Calculated properties

When InGaSSe [P3m1, no. 156] (+1.2% (0001) biaxial strain) is calculated with PBE+D3(BJ), the strain energy Es is 2.148 meV per atom and the average in-plane stress (σxx + σyy)/2 (tensile > 0) is 1.113 GPa. When CuZn2GaS4 [I-42m, no. 121] is calculated with PET-MAD-S 1.6 (machine-learned potential), the formation energy from the elements is -0.88 eV atom⁻¹. We ran PET-OMat-S (machine-learned potential) on NaAgH2S2 [Pccm, no. 49] and found that its lowest zone-centre optic mode frequency (negative when imaginary) is -26.27 cm-1. We ran PBE+D3(BJ) on W3SnS3Se5 [P3m1, no. 156] and found that its cell volume per atom is 20.0 Å3/atom. When Cd2ZnSeTe2 [P3m1, no. 156] (-0.75% (0001) biaxial strain) is calculated with DFT-PBEsol, the calculated min. direct gap is 0.315 eV. When Rb2RuF6 [P-3m1, no. 164] is calculated with SevenNet-0 (machine-learned potential), the formation energy from the elements is -2.32 eV atom⁻¹. When Li2TaNbO6 [R-3, no. 148] (biaxially strained by +3.6% in the (0001) plane, cell otherwise fixed) is calculated with PBE0@PBE, the calculated min. direct gap is 5.290 eV. When TiSi3O8 [C2/m, no. 12] is calculated with MACE-MPA-0 (machine-learned potential), the cell volume per atom is 8.6 Å3/atom. We ran PBE+D3 on Se [P3121, no. 152] and found that its cell volume per atom is 25.7 Å3/atom. Measurements on Se (P3121) find a volume of 27.26 Å³/atom (diffraction). We ran DFT-PBE on Ti4Co7Ge6 [Im-3m, no. 229] (+2% [111] uniaxial strain) (remark: doubtful) and found that its near-Fermi-level density of states (DOS, window half-width ≈ 0.4 eV) is 0.630 states/eV per atom. When a sheet of ZrSnS4 is calculated with DFT-HSE06, the E_vac − E_CBM is 6.02 eV. When Mg2CdZn3O6 [P3m1, no. 156] is calculated with MACE-MPA-0 (machine-learned potential), the formation energy from the elements is -1.88 eV atom⁻¹. When L10 AuCu [P4/mmm] (at 1.5 GPa) is calculated with EAM (force field) (remark: doubtful: it relaxed to a cell whose proportions differ from the given one's by over 8%), the cell volume per atom is 14.0 Å3/atom. Measurements on AuCu (P4/mmm) at ambient pressure find a volume of 14.39 Å³/atom (diffraction). When Ag3Cu3Sn2 [Pm, no. 6] is calculated with DFT-PBEsol, the cell volume per atom is 16.1 Å3/atom. We ran DFT (LDA) on Ga2SbBr [P-6m2, no. 187] (remark: doubtful: it includes the strain energy of another functional's geometry) and found that its formation energy from the elements is -0.16 eV atom⁻¹. We ran DFT (LDA) on RbCu4S3 [P4/mmm, no. 123] and found that its calculated electronic band gap is 0.00 eV.